First-principles data

Q: What does DFT (PBEsol) give for Nb$_{2}$C(100) surface (No. 62) (film thickness 21.7 Å)?
A: The near-Fermi-level density of states (DOS, window half-width ≈ 0.2 eV) is 0.501 states/eV per atom.

Q: What does SevenNet-l3i5 (machine-learned potential) give for Cd$_{3}$MgZn$_{2}$Te$_{6}$ (No. 157)?
A: The enthalpy of formation is -0.53 eV atom⁻¹.

Task: estimate the r2SCAN meta-GGA result for Ti substituting for Nb in VTaNbC3 (P3m1) (1 in 4) (remark: doubtful: the cells may differ in a second way, such as a distortion that only some of them made, so their differences needn't come from the stated change).
Answer: substitution energy E$_{sub}$ -1.07 eV

Q: What does DFT (PBEsol) give for the P$_{\mathrm{Ge}}$ defect (next to 4 Si) in Si$_{7}$C$_{3}$Ge$_{4}$ (No. 160) (P doping level: 8.33%)?
A: The near-Fermi-level density of states (DOS, window half-width ≈ 0.4 eV) is 0.158 states/eV per atom.

Q: What does HSEsol give for the C$_{\mathrm{N}}$ defect (next to 1 Ga and 3 In) in InGa$_{3}$Al$_{2}$N$_{6}$ (No. 156) (C doping level: 16.7%) (remark: doubtful)?
A: The total spin magnetic moment of the cell is 0.120 μB and the highest spin moment of any atom is 0.068 μB.

Task: estimate the DFT (PBE) result for Hf$_{2}$N$_{2}$S (No. 194).
Answer: C$_{13}$ 99.04 GPa, C$_{33}$ 266.7 GPa, C$_{44}$ 75.45 GPa, Hill-averaged Poisson ratio 0.312, longitudinal acoustic velocity (polycrystalline average) 5.263 km s⁻¹ and transverse sound velocity v$_{t}$ of the polycrystalline aggregate 2.752 km s⁻¹

Task: estimate the DFT (PBE) result for GaBP$_{2}$ (No. 160).
Answer: G$_{Hill}$ 77.65 GPa, Hill Young's modulus E$_{H}$ 186.2 GPa, C$_{11}$ 198.6 GPa, C$_{12}$ 46.72 GPa, C$_{13}$ 44.37 GPa and C$_{33}$ 266.4 GPa

Q: What does revPBE give for Fe$_{2}$CoNi(110) surface (No. 123) (film thickness 4.1 Å) (remark: doubtful: it includes the strain energy of another functional's geometry)?
A: The surface energy is 2.02 J m-2.

Task: estimate the DFT (PBEsol) result for TiCoSi(010) surface (No. 62) (film thickness 5.5 Å).
Answer: work function 4.56 eV

Q: What does DFT (PBE) give for CoCuAl$_{2}$(010) surface (No. 26) (film thickness 15.3 Å)?
A: The near-Fermi-level density of states (DOS, window half-width ≈ 0.2 eV) is 0.499 states/eV per atom.

Q: What does PET-MAD-S 1.6+D3(BJ) (machine-learned potential) give for CdHgTe$_{2}$ (No. 160)?
A: The V/N is 34.7 Å3/atom.

In experiments on LuTaO4 (P2/c), the volume is 11.92 Å³/atom (diffraction).
Q: What does DFT (PBE) give for LuTaO$_{4}$ (No. 13)?
A: The V/N is 12.7 Å3/atom.

Experiment gives bulk AlP (F-43m) a band gap of 2.45 eV (300 K, indirect absorption edge).
Q: What does RPBE+D3 give for zinc blende AlP(110) surface (No. 216) (film thickness 7.8 Å)?
A: The computed E$_{g}$ is 1.45 eV.

Task: estimate the DFT (PBE) result for Pt2Mo-type VNi$_{2}$(100) surface (film thickness 6.3 Å).
Answer: work function 4.40 eV

Task: estimate the DFT (PBE) result for Si-I(111) surface (film thickness: 15.8 Å, termination: H).
Answer: slab thickness between the outermost non-H nuclei 13.35 Å and smallest separation between two non-hydrogen atoms 2.358 Å

As measured, bulk ZrO2 (P21/c) has a band gap of 5.5 eV.
Q: What does PBE0@PBE give for the (001) surface of cotunnite-type ZrO2 (Pnma) (12.9 Å film)?
A: The computed E$_{g}$ is 5.96 eV.

Task: estimate the DFT (PBE) result for the Ag$_{\mathrm{Co}}$ defect in CsCl-type SiCo (substituted fraction x = 1/16).
Answer: unit cell dimension a 2.815 Å, mean distance between the dopant and its 8 nearest neighbours 2.557 Å and change in cell volume per atom 3.190 %

Task: estimate the r2SCAN meta-GGA result for TaNbAsP(100) surface (No. 44) (film thickness 8.4 Å).
Answer: work function 4.75 eV

Task: estimate the DFT (PBE) result for Cs$_{3}$Rb$_{5}$Pb$_{2}$Cl$_{12}$ (No. 155) (remark: doubtful).
Answer: electron effective mass 2.34 m₀

Task: estimate the DFT (PBEsol) result for the P$_{\mathrm{As}}$ defect in MoAs (No. 194) (P doping level: 6.25%).
Answer: near-Fermi-level density of states (DOS, window half-width ≈ 0.4 eV) 0.474 states/eV per atom

Q: What does DFT (PBEsol) give for RbYCdAs$_{2}$ (No. 36)?
A: The V/N is 26.6 Å3/atom.

Q: What does rev-vdW-DF2 give for a neutral Te vacancy (next to 3 Sb) in ScGe2SbTe5 (P3m1) (36-atom cell, from the pure elements) (remark: doubtful)?
A: The energy of formation is 1.70 eV.

Task: estimate the DFT-LDA result for scheelite-type KO$_{4}$I(001) surface (film thickness 6.5 Å).
Answer: VBM depth below vacuum 7.84 eV

Q: What does WC give for the Sn$_{\mathrm{P}}$ defect in beta-Li$_{3}$PO$_{4}$ (No. 31) (substituted fraction x = 1/4) (remark: doubtful: it includes the strain energy of another functional's geometry)?
A: The substitution energy E$_{sub}$ is 7.09 eV.

Q: What does HSE03 give for BeZn$_{3}$S$_{3}$Se(11$\bar{2}$0) surface (No. 156) (film thickness 7.5 Å)?
A: The CBM depth below vacuum is 2.85 eV.

Task: estimate the DFT (PBE) result for the (010) surface of TaVO5 (P21/m) (9.3 Å film).
Answer: CBM depth below vacuum 5.21 eV

Q: What does DFT (PBE) give for Li2CS3 (C2/c)?
A: The electron effective mass is 0.92 m₀.

Task: estimate the DFT-LDA result for the (100) surface of Ni3Fe (I4/mmm) (5.3 Å film).
Answer: work function 4.70 eV

Task: estimate the DFT (PBEsol) result for neutral V_Na in NaBaCeAsO6 (F-43m, no. 216) (40-site supercell).
Answer: mean radial shift ⟨Δr⟩ of the defect's first neighbours (negative if inward) 0.075 Å and maximum host-atom displacement 0.079 Å

Q: What does PBE+D3(BJ) give for the In$_{\mathrm{Sn}}$ defect in NbSn$_{2}$S$_{6}$ (No. 164) (In doping level: 12.5%)?
A: The unit cell dimension a is 3.558 Å, the lattice parameter c is 17.19 Å, the mean distance between the dopant and its 6 nearest neighbours is 2.584 Å and the change in cell volume per atom is -0.534 %.

Q: What does DFT-LDA give for the (11-20) surface of InGaAlAs3 (P3m1) (6.1 Å film)?
A: The CBM depth below vacuum is 5.05 eV.

Task: estimate the PET-MAD-S 1.6 (machine-learned potential) result for a freestanding sheet of Nb$_{4}$S$_{4}$TeSe$_{3}$.
Answer: mixing enthalpy ΔH$_{mix}$ with respect to NbSSe and NbSTe in the same 2D structure 1.877 meV atom⁻¹